We ran DFT (r2SCAN) on a neutral aluminum-site vacancy (VAl) in ordered Ga<sub>1.5</sub>Al<sub>0.5</sub>O<sub>3</sub> (space group R3, rhombohedral) (40 atoms per supercell) and found that its calculated largest E<sub>g</sub> near the Fermi energy is 3.393 eV and its calculated highest occupied to lowest unoccupied eigenvalue gap is 0.200 eV. When Ga1.5Al0.5O3 (alloy, monoclinic beta, C2/m) is measured, the band gap is 5.15 eV (film, XPS energy loss onset).
When Cd<sub>3</sub>S<sub>2</sub>Se (space group P3m1, trigonal) is calculated with r2SCAN+D3(BJ), the calculated largest E<sub>g</sub> near the Fermi energy is 1.174 eV and the calculated highest occupied to lowest unoccupied eigenvalue gap is 1.174 eV.
When carbon replacing nitrogen (CN) (site 1 of 3) in ordered Sc<sub>0.875</sub>In<sub>0.125</sub>N (space group C2/m, monoclinic) (6.25% C substitution) is calculated with r2SCAN+D3(BJ)-ATM, the calculated largest E<sub>g</sub> near the Fermi energy is 0.561 eV and the calculated highest occupied to lowest unoccupied eigenvalue gap is 0.000 eV.
When carbon replacing nitrogen (CN) (site 3 of 3) in ordered Sc<sub>0.8</sub>In<sub>0.2</sub>N (space group R-3m, rhombohedral) (substitution level 1/15) is calculated with DFT (LDA), the calculated largest E<sub>g</sub> near the Fermi energy is 0.262 eV and the calculated highest occupied to lowest unoccupied eigenvalue gap is 0.000 eV.
When CoKO<sub>2</sub> (space group Cmme, orthorhombic) is calculated with DFT (LDA), the calculated largest E<sub>g</sub> near the Fermi energy is 0.264 eV and the calculated highest occupied to lowest unoccupied eigenvalue gap is 0.264 eV.
When a neutral nitrogen-site vacancy (VN) (next to 3 Ge and 1 Mg) in magnesium germanium nitride (space group P3m1, trigonal) (36-atom supercell, +2% in-plane biaxial strain, (0001)-oriented in the ordered crystal's frame) is calculated with DFT (PBE), the calculated largest E<sub>g</sub> near the Fermi energy is 0.395 eV and the calculated highest occupied to lowest unoccupied eigenvalue gap is 0.000 eV. As measured, MgGeN2 (Pna21) has a band gap of 4.28 eV (film, optical transmittance).
We ran DFT (PBE) on a neutral C vacancy (site 4 of 5) in SnSi4C5 (space group R3m) (40-atom cell) and found that its calculated largest E<sub>g</sub> near the Fermi energy is 0.374 eV and its calculated highest occupied to lowest unoccupied eigenvalue gap is 0.374 eV.
When chlorine replacing oxygen (ClO) (site 2 of 2) in ordered Sn<sub>0.5</sub>Si<sub>0.5</sub>O<sub>2</sub> (space group C222<sub>1</sub>, orthorhombic) (12.5% Cl substitution) is calculated with PBE0@PBE (remark: doubtful), the calculated largest E<sub>g</sub> near the Fermi energy is 2.098 eV.
We ran DFT (LDA) on NaCl-type magnesium selenide and found that its calculated largest E<sub>g</sub> near the Fermi energy is 1.654 eV and its calculated highest occupied to lowest unoccupied eigenvalue gap is 1.654 eV. As measured, MgSe (zincblende, F-43m) has a band gap of 4.0 eV.
We ran DFT (r2SCAN) on SSeZr (space group Imma, orthorhombic) and found that its calculated largest E<sub>g</sub> near the Fermi energy is 0.354 eV and its calculated highest occupied to lowest unoccupied eigenvalue gap is 0.354 eV. Experiment gives SSeZr (P-3m1) a band gap of 1.46 eV (single crystal, n-type, approximate).
When ordered Hf<sub>0.25</sub>Zr<sub>0.75</sub>O<sub>2</sub> (space group Amm2, orthorhombic) is calculated with HSE06@PBE, the calculated largest E<sub>g</sub> near the Fermi energy is 6.165 eV and the calculated highest occupied to lowest unoccupied eigenvalue gap is 6.165 eV.
When ordered Sn<sub>0.5</sub>Ge<sub>1.5</sub>SiN<sub>4</sub> (space group C2, monoclinic) is calculated with PBE0@PBE, the calculated largest E<sub>g</sub> near the Fermi energy is 4.090 eV and the calculated highest occupied to lowest unoccupied eigenvalue gap is 4.090 eV.
When lutetium replacing yttrium (LuY) in Al<sub>2</sub>LaO<sub>6</sub>Y (space group R32, rhombohedral) (substitution level 1/4) is calculated with HSE06@PBE, the calculated largest E<sub>g</sub> near the Fermi energy is 6.811 eV and the calculated highest occupied to lowest unoccupied eigenvalue gap is 6.811 eV.
We ran HSE06@PBE on a neutral O vacancy (next to 2 Mg and 2 Zn) in MgZn2O3 (space group I-4m2) (30-atom cell) and found that its calculated largest E<sub>g</sub> near the Fermi energy is 2.919 eV and its calculated highest occupied to lowest unoccupied eigenvalue gap is 2.919 eV. When MgZn2O3 (alloy, P63mc) is measured, the band gap is 3.99 eV (film, optical transmission).
When HfSSe (space group P3m1) (under +1.5% of biaxial strain in the (0001) plane) is calculated with HSEsol, the calculated largest E<sub>g</sub> near the Fermi energy is 1.366 eV and the calculated highest occupied to lowest unoccupied eigenvalue gap is 1.366 eV.
When tin replacing gallium (SnGa) (next to 1 Ga and 3 Se) in ordered GaSe<sub>0.5</sub>S<sub>0.5</sub> (space group P-6m2, hexagonal) (substitution level 1/16) is calculated with HSE03, the calculated largest E<sub>g</sub> near the Fermi energy is 1.263 eV and the calculated highest occupied to lowest unoccupied eigenvalue gap is 0.000 eV.